Calculated properties

| Crystal | Space group | Case | experiment | Theory | Calculated bandgap [eV] |
|---|---|---|---|---|---|
| tetragonal RhCo2Ir2Al5 | No. 123 | - | - | GGA-PBEsol | 0.00 |
| cubic Na2O | No. 227 | - | - | HSE | 2.29 |
| orthorhombic PbMgSn2S4 | No. 65 | - | - | HSE | 0.00 |
| tetragonal ScAuIn5 | No. 123 | - | - | GGA-PBEsol | 0.00 |
| orthorhombic antiperovskite Ca3SiO | No. 62 | P = 4.5 GPa | Ca3SiO (Pnma) at ambient pressure: band gap = 0.87 eV (powder, diffuse reflectance) | HSE | 0.50 |
| rhombohedral PtCo3Ni | No. 160 | [010] axis strained uniaxially by +1.5% | - | DFT-LDA | 0.00 |
| orthorhombic Mg3Pt3Zn2 | No. 71 | +0.5% isotropic strain within the (001) plane | - | GGA-PBEsol | 0.00 |
| tetragonal Li | No. 139 | - | Li (bcc, Im-3m): band gap = 0 eV (a metal, no gap) | DFT-LDA | 0.00 |
| rhombohedral SnSb3 | No. 166 | +2% uniaxial deformation along [11-20], cell otherwise fixed | - | TASK | 0.00 |
| orpiment (As2S3) | - | +1% isotropic strain within the (010) plane | unstrained As2S3 (monoclinic, P21/c): band gap = 2.5 eV | r2SCAN0 | 3.65 |
| triclinic SiGe3N4O2 | No. 1 | - | - | evGW@r2SCAN | 6.25 |
| trigonal SrBi2O6 | No. 162 | +3% uniaxial deformation along [11-20], cell otherwise fixed | unstrained SrBi2O6 (P-31m): optical gap = 1.93 eV (diffuse reflectance) | r²SCAN | 1.45 |
| tetragonal CsRb2MnO4 | No. 121 | - | - | r²SCAN | 2.04 |
| cubic NbSe2 | No. 205 | - | NbSe2 (P63/mmc): band gap = 0 eV (a metal, no gap) | LDA (VWN) | 0.00 |
| NbCr2Se5S | Cm | - | - | rev-vdW-DF2 | 0.00 |
| hexagonal PbCdSe2 | No. 186 | - | - | GGA-PBEsol | 0.97 |